{"formula": "WMoS4", "case": "sheet, +2% biaxial strain in its plane", "xc": "Stillinger-Weber (force field)", "remark": "without LO-TO splitting", "top optical phonon [cm⁻¹]": 498}
{"formula": "tetragonal strontium dicarbide", "sg": "No. 139", "xc": "PBEsol", "remark": "without LO-TO splitting", "top optical phonon [cm⁻¹]": 1839, "experiment": "highest zone-centre phonon 1847 cm⁻¹ (powder, Raman)"}
{"formula": "Ge3C", "sg": "No. 115", "xc": "PBEsol", "remark": "without LO-TO splitting", "top optical phonon [cm⁻¹]": 551}
{"formula": "GaAlNSb", "sg": "No. 25", "xc": "SevenNet-0 (machine-learned potential)", "remark": "doubtful: it relaxed to a cell whose proportions differ from the given one's by over 8%; without LO-TO splitting", "top optical phonon [cm⁻¹]": 622}